First-principles data

crystal & symmetry & case & method & remark & result & experimental value \\
\hline
gaseous GeMe2(CF3) & - & name: dimethyl(trifluoromethyl)germanium & binary-encounter-Bethe (BEB) theory on G0W0 levels//ωB97X-D3(BJ) & this method missed its lab check & maximum total electron-impact ionization cross section 14.4 Å² & - \\
beta-Ga2O3 & - & carbon–vacancy complex (C_O–V_O), charge -1, spin 1/2, on the O site with 3 Ga at a mean 1.91 Å and the O site with 4 Ga at a mean 2.01 Å, about Cs symmetry, nucleus: O with 3 Ga at 1.83 to 1.93 Å, 1.86 Å from the atom with the most spin, mean of 2 alike & DD-PBE0 on HSE06 geometries & this charge is never the stable one & ¹⁷O A_iso -56.1 MHz; anisotropic ¹⁷O hyperfine coupling constant b (A∥ = a + 2b) -10.9 MHz; nuclear quadrupole coupling constant of ¹⁷O 6.67 MHz; site spin magnetisation (Voronoi-cell integration) 0.067 electrons & - \\
wurtzite GaN & #186 & fluorine–scandium complex (F_N–Sc_Ga), spin state with total moment 0 μB for defect charge +2 and 1 μB for defect charge +1 & HSE06 & one charge is never the lowest (negative U) & (2+/1+) charge transition level above the VBM 2.74 eV; (2+/1+) charge transition level below the CBM 0.47 eV & - \\
fluorinated α-Al2O3(0001), with 15.3 bridging F per nm², then modified (O replaced by 2 F: 0.7 per nm²) & - & recoil ejection of AlF from the surface, AlF with its bridging ligands kicked collectively along the outward normal, 2 Al–O + 3 Al–F + 1 F–Al bonds to the surface, Al depth 3.50 Å below the top atom, cell area 1.37 nm², 0 K & r2SCAN & not checked against measurements & neutral AlF removal energy at frozen geometry 14.65 eV & - \\
S vacancy plus Cl close to the interface between amorphous SiO2 and a MoS2 monolayer & - & within 1L MoS2, 1.5 Å away from interface no. 1 & HSE06+D3(BJ) & one site in one model & total spin magnetization in charge state +1 0.00 μ_B; nearest-neighbor distance of the Cl atom, to Mo, charge state +1 2.454 Å; IAO charge of the Cl atom, charge state +1 -0.07 e & - \\
amorphous In-Ga-Zn-O (In:Ga:Zn = 5:1:6) & - & O atom (bonded to 1 In and 3 Zn; to 1 In and 2 Zn without the defect; 3.93 Å from the defect) at interstitial H (charge +1; as a hydroxyl; nearest metals Zn at 2.2 Å, In at 2.5 Å, Zn at 2.5 Å, In at 2.5 Å and In at 2.6 Å) & HSE06 on r²SCAN geometries & such values missed their lab check; a learned potential made the glass & nuclear quadrupole coupling constant C_Q of ¹⁷O -3.19 MHz & - \\
TiN(001)/a-Al2O3/TiN(001) stack & - & Al atom (bonded to 5 O at 1.82 to 2.11 Å and 1 N at 2.00 Å; bonded to the added O; 2.0 Å into the amorphous Al2O3 from the electrode's outer plane) at interstitial O (1.9 Å into the amorphous Al2O3 from the electrode's outer plane) in a stack & LAK ΔSCF on r²SCAN geometries & atoms' shifts narrowly missed their lab check; one small model of the interface; the stack has a lower, rebuilt form; includes a wider rearrangement of the stack; the oxide's binding energies are probably too high & Al 2p core-electron binding energy (CEBE) from the Fermi level, with one-line calibration to experiment 75.49 eV & - \\
gaseous In(iPr-fmd)2 & - & name: bis(N,N'-diisopropylformamidinato)indium & binary-encounter-Bethe (BEB) theory on G0W0 levels//ωB97X-D3(BJ) & not checked against measurements & electron ionization (EI) cross-section peak energy 73 eV & - \\
monoclinic B4C & #8 & interstitial gold atom & r2SCAN & this charge state isn't settled & nearest-neighbour Au–B distance, charge state +2 1.98 Å; nearest-neighbour Au–B distance, charge state -2 1.91 Å; nearest-neighbour Au–B distance, charge state -3 1.91 Å & - \\
ZB GaAs & - & arsenic–vacancy complex (As_Ga–V_Ga), charge -2, spin 1/2, about Cs symmetry, nucleus: Ga with 4 As at 2.45 to 2.46 Å, 10.23 Å from the atom with the most spin, mean of 2 alike & PBEsol on HSE06 geometries & the isotropic part lacks core polarization & isotropic hyperfine parameter a(⁶⁹Ga) 64.0 MHz; dipolar hyperfine coupling T(⁶⁹Ga) (A∥ = A_iso + 2T) 1.31 MHz & - \\
cubic NiAl & #221 & fully relaxed (001)[100] shear deformation & r2SCAN & - & length of the most stretched Ni–Ni bond at 17.5% shear strain 3.023 Å & - \\
free-standing ZrO2 slab (parent phase: polar orthorhombic Pca21, orientation: (001), cation layers: 6) & - & polar c axis, 1 × 2 in-plane cell, 2 OH⁻/H⁺ pairs (OH⁻ added to the positive face, H⁺ to the negative face), Al_Zr and F_O co-doping at 1 and 1 per 53 Å² cell, dopants at the positive face in its outermost cation layer & r²SCAN+rVV10 & this method missed its lab check; includes a rearrangement of a face with the dopants in the middle & ΔE_seg vs. mid-slab site (< 0 if segregation is favored) -1.051 eV per Al & - \\
amorphous In-Ga-Zn-O (In:Ga:Zn = 1:2:1) & - & In atom (neighbours O at 2.08, 2.10, 2.15, 2.20, 2.36 and 2.54 Å; nearest metal Ga at 3.06 Å; 4.1 Å from the defect) at an O vacancy holding one H (charge 0; as H on metal; the missing O was bonded to 1 In, 1 Ga and 1 Zn; nearest metals Zn at 1.7 Å, Ga at 2.0 Å, In at 2.6 Å, Ga at 3.1 Å and Ga at 3.3 Å) & r2SCAN & a learned potential made the glass; it may ionize in a larger cell; this form is never the stable one in HSE06 & s contribution to the local spin moment in the PAW sphere 0.003 electrons; p spin population ρp inside the atom's PAW sphere 0.000 electrons; nd↑ − nd↓ in the atom's PAW sphere 0.000 electrons & - \\
cubic CoTi & #221 & - & RPBE on rescaled r²SCAN geometries & run without spin, though r2SCAN and PBEsol would make the crystal ferromagnetic & E_f -0.3 eV atom⁻¹ & formation enthalpy = -82.6 kJ/mol (298 K, direct synthesis calorimetry) \\
amorphous Ga-Zn-O with Ga:Zn = 1:1 & - & Zn atom (bonded to 4 O; 3.49 Å from the defect) at an O vacancy with one H 2.5 Å away (charge -1; as H on metal; the missing O was bonded to 1 Ga and 2 Zn; the metals nearest to the vacant site are Ga at 1.6 Å, Zn at 1.7 Å, Zn at 2.2 Å, Ga at 2.9 Å and Ga at 3.3 Å) & r2SCAN & such values missed their lab check; a learned potential made the glass; metals trap two of the electrons & ⁶⁷Zn quadrupole coupling C_Q (eQV_zz/h) 23.5 MHz; asymmetry parameter η of the electric field gradient tensor 0.76 & - \\
amorphous In-Zn oxide (In:Zn = 2:1) & - & In atom (bonded to 5 O; 3.99 Å from the defect) at interstitial H (charge -1; as H on metal; nearest metals Zn at 1.6 Å, Zn at 2.2 Å, Zn at 2.7 Å, In at 2.8 Å and Zn at 3.0 Å) & r2SCAN & such values missed their lab check, which had only other elements; a learned potential made the glass; usually not the lowest form at this charge; includes a lasting rearrangement of the glass & QCC C_Q for In-115 -85 MHz; asymmetry parameter η of the electric field gradient tensor 0.52 & - \\